Simulation summary

aluminium diboride (P6/mmm, No. 191) (-2% axial strain in the [1$\bar{1}$00] direction) was studied in HSE12, where its calculated VBM–CBM gap equals 0.00 eV.
When NaTaO3 (orthorhombic perovskite, Pnma) is measured, the band gap is 4.0 eV. Within GLLB-SC, sodium tantalum oxide (Cmmm, No. 65) is found to have a calculated VBM–CBM gap of 4.67 eV.
When unstrained SnS2 (P-3m1) is measured, the band gap is 2.34 eV (indirect absorption edge at 5-300 K). tin(IV) sulfide (Fd$\bar{3}$m, No. 227) (+3.6% [001]/[110] shear strain) was studied in GGA-PBEsol, where its calculated VBM–CBM gap equals 0.95 eV.
ZrTi2Pt3Si3 (P3m1) (+2% biaxial strain in the (0001) plane) was studied in GLLB-SC, where its calculated VBM–CBM gap equals 1.42 eV.
ordered WS$_{0.5}$Se$_{1.5}$ (P3m1, No. 156) was studied in DD-r2SCANH, where its calculated VBM–CBM gap equals 1.42 eV.
ScRhCoGe (F$\bar{4}$3m, No. 216) (at a pressure of 15 GPa) was studied in DFT-LDA, where its calculated VBM–CBM gap equals 0.00 eV.
ordered Ru$_{2}$Si$_{0.5}$Ge$_{0.5}$ (Pmn2$_{1}$, No. 31) was studied in DFT-LDA, where its calculated VBM–CBM gap equals 0.00 eV.
Experiment gives unstrained AgAlO2 (Pna21) a band gap of 2.95 eV (powder). β-silver aluminum oxide (+1% axial strain in the [010] direction) was studied in MS2, where its calculated VBM–CBM gap equals 0.86 eV.